Calculated properties

GW (G0W0 from PBE) predicts that wurtzite GaP ((0001) biaxial strain, ε = +1.5%) has a calculated smallest direct gap of 1.852 eV. Experimentally, GaP (P63mc) has a band gap of 2.19 eV (nanostructure, film, 10 K, photoluminescence excitation).